First-principles data

PBEsol predicts that Al3NiRu2 [P4/mmm, #123] (remark: without LO-TO splitting) has a top zone-centre optical mode of 364 cm⁻¹.
HSE06 gives AuLaTe [P4/nmm, #129] (remark: without LO-TO splitting) a top zone-centre optical mode of 130 cm⁻¹.
GFN1-xTB (tight binding) predicts that MoSe8TiW2 [Pmm2, #25] (applied [010]–[100] shear of +2.25%) (remark: doubtful: it relaxed to a cell whose proportions differ from the given one's by over 8%; without LO-TO splitting) has a top zone-centre optical mode of 301 cm⁻¹.
SOGGA gives SrS3 [Aea2] (remark: without LO-TO splitting) a top zone-centre optical mode of 476 cm⁻¹.
r2SCAN+D3(BJ) predicts that Cu2MgO4Si [C2/m, #12] (remark: without LO-TO splitting) has a top zone-centre optical mode of 800 cm⁻¹.
LDA gives TaO [R-3m] (at 4 GPa) (remark: without LO-TO splitting) a top zone-centre optical mode of 373 cm⁻¹.
PBEsol gives Y3Co2Ga [P4/mmm] (-2.25% biaxial strain in the (001) plane) (remark: without LO-TO splitting) a top zone-centre optical mode of 200 cm⁻¹.
As measured, In2S3 (tetragonal defect spinel, I41/amd) has a highest zone-centre phonon of 367 cm⁻¹ (Raman scattering). r2SCAN predicts that In2S3 [Pbcn, #60] (remark: without LO-TO splitting) has a top zone-centre optical mode of 360 cm⁻¹.
Hartree-Fock gives Th3P4-type N4Zr3 (+1% biaxial strain parallel to (001)) (remark: without LO-TO splitting) a top zone-centre optical mode of 766 cm⁻¹.
PBEsol gives LiCaYF6 [P3] (remark: without LO-TO splitting) a top zone-centre optical mode of 435 cm⁻¹.
LDA predicts that KO2Y [P63/mmc, #194] (remark: without LO-TO splitting) has a top zone-centre optical mode of 520 cm⁻¹.
PBEsol predicts that BrHOSr [P63mc, #186] (remark: without LO-TO splitting) has a top zone-centre optical mode of 3597 cm⁻¹.
SevenNet-0 (machine-learned potential) predicts that NTi [P-62m, #189] (remark: without LO-TO splitting) has a top zone-centre optical mode of 577 cm⁻¹.
HSE06 gives Ga5Ti3 [Pmmm, #47] (remark: without LO-TO splitting) a top zone-centre optical mode of 318 cm⁻¹.
PET-OMAD-S (machine-learned potential) gives Sb3Se2 [R-3m, #166] (lattice parameters set to Sb3Te2 values) (remark: doubtful: it relaxed to a cell whose proportions differ from the given one's by over 8%; without LO-TO splitting) a top zone-centre optical mode of 156 cm⁻¹.
PET-OMAD-S (machine-learned potential) gives Ca3PdAs4 [Immm] (on the lattice of Sr3PdAs4) (remark: without LO-TO splitting) a top zone-centre optical mode of 234 cm⁻¹.
HSE06+D3 gives AsBrTe [P63mc, #186] (lattice parameters set to TeAsCl values) (remark: without LO-TO splitting) a top zone-centre optical mode of 256 cm⁻¹.
HSE06 gives HfZr2 [P6/mmm, #191] (remark: without LO-TO splitting) a top zone-centre optical mode of 152 cm⁻¹.
PBEsol gives Cu3Ta [Fm-3m, #225] (remark: without LO-TO splitting) a top zone-centre optical mode of 223 cm⁻¹.
Stillinger-Weber (force field) predicts that S2TeZn3 [Imm2, #44] (remark: without LO-TO splitting) has a top zone-centre optical mode of 445 cm⁻¹.
PET-MAD-S 1.6 (machine-learned potential) gives Cs2CuCl [Cmcm] (remark: without LO-TO splitting) a top zone-centre optical mode of 230 cm⁻¹.
EAM (force field) predicts that Ag4Pd4Pt [I4/mmm, #139] (+2% strain along the [001] axis, no transverse cell relaxation) (remark: without LO-TO splitting) has a top zone-centre optical mode of 172 cm⁻¹.
PET-OMat-S (machine-learned potential) predicts that GeSi4Sn [Cm, #8] (remark: without LO-TO splitting) has a top zone-centre optical mode of 488 cm⁻¹.
r2SCAN predicts that ordered Ge0.5Si0.5O2 [I41md, #109] (uniaxial strain ε = +2% along [110]) (remark: without LO-TO splitting) has a top zone-centre optical mode of 902 cm⁻¹.
PBEsol predicts that C4CrNb3 [Pm-3m, #221] (+2% equibiaxial strain in (001), other strain components zero) (remark: without LO-TO splitting) has a top zone-centre optical mode of 624 cm⁻¹.
PBEsol predicts that CN2Nb3Ru [Immm, #71] (remark: without LO-TO splitting) has a top zone-centre optical mode of 736 cm⁻¹.
SOGGA predicts that PtRu2Ti [P4/mmm, #123] (remark: without LO-TO splitting) has a top zone-centre optical mode of 235 cm⁻¹.
EAM (force field) predicts that Pt3Pd [I4/mmm] (-1.5% biaxial strain in the (001) plane) (remark: without LO-TO splitting) has a top zone-centre optical mode of 185 cm⁻¹.
In experiments on unstrained ZnGa2O4 (Fd-3m), the highest zone-centre phonon is 706 cm⁻¹ (powder, Raman). GFN1-xTB (tight binding) gives spinel ZnGa2O4 [Fd-3m] (-1.5% uniaxial strain along [110]) (remark: without LO-TO splitting) a top zone-centre optical mode of 511 cm⁻¹.
SevenNet-0 (machine-learned potential) predicts that MgNScY2 [P4/mmm, #123] (remark: without LO-TO splitting) has a top zone-centre optical mode of 291 cm⁻¹.
PBEsol predicts that Ti2NbW3N6 [R3] (remark: without LO-TO splitting) has a top zone-centre optical mode of 625 cm⁻¹.
Experiment gives HgS (F-43m) a highest zone-centre phonon of 177 cm⁻¹ (film, optical spectra). PBEsol gives beta-HgS (uniaxial strain ε = +0.5% along [001]) (remark: without LO-TO splitting) a top zone-centre optical mode of 177 cm⁻¹.